Simulation summary

LDA+U predicts that CaCdAsCl [R-3m] has a volume of 23 Å³/atom. vdW-DF2 gives NaSr<sub>2</sub>AgCl<sub>6</sub> [R3] a volume of 30 Å³/atom. MS-PBEl predicts that HfTiNbC<sub>3</sub> [I4mm] has a volume of 11 Å³/atom. HSE06+D3(BJ) gives ordered Ge<sub>0.5</sub>Si<sub>0.5</sub>C [P-6m2] (+0.5% strain applied along the [11-20] axis) a volume of 14 Å³/atom. DFT (PBEsol) gives MnP-type PdSi [Pnma] (-2.4% biaxial strain parallel to (100)) a volume of 14 Å³/atom. In the lab, unstrained PdSi (Pnma) shows a volume of 14.65 Å³/atom (diffraction). DFT-LDA gives MgPbF<sub>6</sub> [Fm-3m] a volume of 16 Å³/atom. Experimentally, MgPbF6 (R-3) has a volume of 13.88 Å³/atom (diffraction). hybrid DFT (HSE06) predicts that MnCo<sub>2</sub>Ge [Fm-3m] (+0.8% strain applied along the [111] axis) has a volume of 12 Å³/atom. DFT-LDA predicts that Rh [P6<sub>3</sub>/mmc] (-1% biaxial strain parallel to (0001)) has a volume of 13 Å³/atom. In the lab, unstrained Rh (Fm-3m) shows a volume of 13.75 Å³/atom (diffraction). DFT-LDA gives CdZn<sub>5</sub>S<sub>4</sub>Se<sub>2</sub> [P3m1] a volume of 21 Å³/atom. DFT (r2SCAN) gives Al<sub>6</sub>P<sub>5</sub>As [P-4m2] (+0.8% strain applied along the [001] axis) a volume of 21 Å³/atom. DFT (r2SCAN) gives ordered Mg<sub>0.5</sub>Zn<sub>0.5</sub>O [C2/m] (under 10 GPa) a volume of 9 Å³/atom. DFT-LDA predicts that NbNiAl [F-43m] has a volume of 15 Å³/atom.